DFT results

Q: What does PBE give for HfGe2N4 (Pm)?
A: The volume is 14.1 Å³ per atom.

Task: estimate the PBE result for MnI2 (C2/m).
Answer: net moment 0.00 μB per atom

Q: What does AM05 give for Mn5Ge3 (P6_3/mcm) (cell parameters taken from Mn5Si3)?
A: The net moment is 1.48 μB per atom.
In experiments on Mn5Ge3 (P63/mcm), the net moment is 1.62 μB/atom (on a bulk sample).

Q: What does PBEsol give for Pb3Ge2Se5 (R-3m) (at 0.5 GPa)?
A: The volume is 25.2 Å³ per atom.

Task: estimate the PBEsol result for ScAl6C2Te2 (Pm).
Answer: mean distance from the Al site to its first shell of neighbours 2.114 Å

Task: estimate the r2SCAN result for ordered ZnSe0.2Te0.8 (Imm2) (under biaxial strain of +2.25% in the (001) plane).
Answer: computed smallest direct gap 1.506 eV

Task: estimate the PBE result for Ru2Si (P6_3/mmc) (at 3 GPa).
Answer: volume 13.3 Å³ per atom

Q: What does PBEsol give for PbGe2SiO8 (C2)?
A: The energy of formation is -1.65 eV per atom.

Q: What does SevenNet-l3i5 (machine-learned potential) give for CdMg2Bi2 (P-3m1)?
A: The energy of formation is -0.09 eV per atom.

Q: What does r2SCAN give for CuZr (Cm)?
A: The volume is 17.4 Å³ per atom.

Q: What does PBEsol give for CuZn2As2O8 (P-1)?
A: The longest distance from Cu to its first shell of neighbours is 1.983 Å.

Task: estimate the PBEsol result for 2H-SiC (under biaxial strain of +1% in the (11-20) plane).
Answer: volume 10.6 Å³ per atom
Measurements on unstrained SiC (P63mc) find a volume of 10.34 Å³/atom (diffraction).

Task: estimate the TPSS result for Si4GeCSn2 (Cm) (-0.75% biaxial strain in the (001) plane).
Answer: density of states within about 0.2 eV of the Fermi level 0.121 states/eV per atom, energy relative to the unstrained cell 1.097 meV/atom and mean in-plane stress, positive in tension -1.103 GPa

Q: What does PBEsol give for NiIr (R-3m)?
A: The volume is 12.5 Å³ per atom.

Q: What does PBEsol give for NiCrO4 (Cmcm)?
A: The largest spin moment on one atom is 1.388 μB.

Task: estimate the r2SCAN result for PbCaNb2O6 (P4/mmm).
Answer: density of states within about 0.2 eV of the Fermi level 0.295 states/eV per atom